Computed values

| crystal | space group | system | experimental value | theory | remark | result |
|---|---|---|---|---|---|---|
| TaAgS2 | P63/mmc | neutral Ag vacancy, 32-atom cell, from the pure elements | - | r2SCAN+rVV10 | - | energy of formation 0.1 eV |
| 2H-WTe2 | P63/mmc | Ir substituting for W, 1 in 8 | WTe2 (6-layer polytype, Pmn21): band gap = 0.03 eV (film, doped, 2 layers, 10 K, ARPES) | HSE06 | - | calculated largest energy gap near the Fermi level 0.351 eV; calculated gap between the highest occupied and lowest unoccupied levels 0.000 eV |
| NaAgCdSe2(11-20) surface | P3m1 | 4.3 Å thick | - | rMS-RPBEl | - | ionization energy 4.5 eV |
| CsUAuTe3(1 1 0) surface | Cmcm | 12.5 Å thick | - | PBEsol | - | ionization energy 4.1 eV |
| CaZn4Al2 | I4/mmm | - | - | HSE06 | - | calculated VBM–CBM gap 0.0 eV |
| La2GeS5 | Pbam | (100) surface, 11.6 Å film | - | MS1 | doubtful: it includes the strain energy of another functional's geometry | surface energy 0.4 J/m² |
| Li2Mn2TiSe6 | P-31m | - | - | WC | doubtful: it includes the strain energy of another functional's geometry | E_form -0.8 eV per atom |
| Ca2Ir4ZnGe3 | P-4m2 | neutral calcium vacancy, 30-atom simulation cell | - | r2SCAN | - | mean radial shift ⟨Δr⟩ of the defect's first neighbours (negative if inward) -0.020 Å; largest host-atom relaxation distance 0.076 Å |
| Sr2CoB2O6 | C2/m | lanthanum on the strontium site, substitution level 1/6 | - | HISS | not the ground state | calculated gap between the highest occupied and lowest unoccupied levels 2.983 eV; M_tot per cell 8 μ_B; largest on-site spin moment 2.721 μ_B |
| Sr3Ag2In9 | C2/m | neutral indium self-interstitial, 28-atom simulation cell | - | HSE06 | - | mean density of states in a window of roughly ±0.4 eV centred on EF 0.287 states/eV per atom |
| ordered Mg0.5Cd0.5S0.5Te0.5 | Pmm2 | selenium on the tellurium site, substitution level 1/8 | - | HSE06 | - | calculated largest energy gap near the Fermi level 1.925 eV; calculated gap between the highest occupied and lowest unoccupied levels 1.925 eV |
| ZrGaAl | Pnma | neutral aluminum-on-zirconium antisite defect, 24-atom simulation cell, with respect to the elemental phases | - | LDA | doubtful: it includes the strain energy of another functional's geometry | energy of formation 3.0 eV |
| LaY3Ni8 | Cm | neutral nickel vacancy (site 1 of 4), 36-atom simulation cell | - | r2SCAN | - | mean radial shift ⟨Δr⟩ of the defect's first neighbours (negative if inward) 0.062 Å; largest host-atom relaxation distance 0.470 Å |
| CrMnIrSi(1 1 0) surface | F-43m | 8.2 Å thick | - | HSE06 | doubtful | vacuum work function 4.6 eV |
| Ti7MoCN3 | Cm | neutral molybdenum self-interstitial, 36-atom simulation cell, with respect to the elemental phases | - | BEEF-vdW | doubtful: it includes the strain energy of another functional's geometry | energy of formation 3.9 eV |
| Cu2ZnSnSe4 | C2 | - | Cu2ZnSnSe4 (I-42m): volume = 22.93 Å³/atom (diffraction) | PBEsol | - | atomic volume 23 A^3/atom |
| Na2AgSbBr6 | R3 | tellurium on the bromine site (site 1 of 2), substitution level 1/24 | - | r2SCAN+D3(BJ) | - | M_tot per cell 1 μ_B; largest on-site spin moment 0.429 μ_B |
| ordered Cd0.75Zn0.25Se0.75Te0.25 | Cm | - | - | PBEsol | - | directional harmonic mean hole mass ⟨1/mh*⟩⁻¹ 0.159 m_0; Voigt–Reuss–Hill shear modulus 16.45 GPa; E_Hill 44.51 GPa; Poisson's ratio νH in the Hill approximation 0.353; isotropic aggregate VP 3.568 km s⁻¹ |
| fluorite-type PtSn2 | - | lutetium on the tin site, substitution level 1/16 | - | r2SCAN | - | mean density of states in a window of roughly ±0.4 eV centred on EF 0.323 states/eV per atom |
| Ti3InN | C2/m | - | - | PET-OMAD-S (machine-learned potential) | - | atomic volume 15 A^3/atom |
| CaMn4Al8 | Immm | neutral aluminum vacancy (12-fold site), 26-atom simulation cell | - | PBEsol+DMFT | - | max. long-lived d moment (PM state) 2.070 μ_B; largest equal-time local magnetic moment of any d shell 2.707 μ_B |
| L12 TiPt3 | - | cerium on the titanium site, substitution level 1/8 | - | HSE06 | - | ΔE_sub -0.1 eV |
| ordered In0.5Ga0.5S0.75Se0.25 | Cm | two-dimensional crystal, 2 layers thick | - | rev-vdW-DF2 | doubtful | ionization energy 6.2 eV |
| Ag3AuSe2 | R32 | - | Ag3AuSe2 (I4132): formation enthalpy = -77.17 kJ/mol (powder, 298.15 K, EMF of solid-state galvanic cells) | LDA | doubtful: it includes the strain energy of another functional's geometry | E_form 0.1 eV per atom |